How well do first-principles methods describe Tl4Ta2Se11 (P-1)?

### Volume
| source | value | notes |
|---|---|---|
| r²SCAN+rVV10 | 28.15 Å³/atom | calculated |
| lab | 28.08 Å³/atom | diffraction |